Computed values

- half-Heusler HfPdSn (F-43m): optB88-vdW E_form -0.70 eV/atom
- dilithium tetraborate (#110): r²SCAN+D3 theoretical Eg 6.81 eV [experimental value: optical gap = 7.3 eV (absorption edge)]
- AlCTa2 MAX phase: HSE06 K0 206 GPa [experimental value: bulk modulus = 251 GPa (by compression in a diamond-anvil cell)]
- ZnCr2O4 (Fd-3m): revPBE ε∞ 5.91
- pyrite-type manganese disulphide: PET-OMat (a learned potential that was trained on PBE), at its own relaxed structure and not DFT's E_form -0.29 eV/atom [experimental value: formation enthalpy = -225.71 kJ/mol (298 K)]
- chalcopyrite ZnSnAs2 (I-42d): MS2 a-axis lattice constant 5.854 angstrom, unit-cell edge length c 11.774 angstrom [experimental value: a = 5.851, c = 11.703 Å (experimental value quoted from earlier work)]
- Bi2CaMg2 (#164): RPBE a-axis lattice constant 4.844 angstrom, unit-cell edge length c 7.836 angstrom [experimental value: a = 4.733, c = 7.678 Å (CaAl2Si2 type, trigonal, 300 K, neutron powder diffraction)]
- tetragonal CsAuBr3 perovskite (I4/mmm): PBEsol E_form -0.89 eV/atom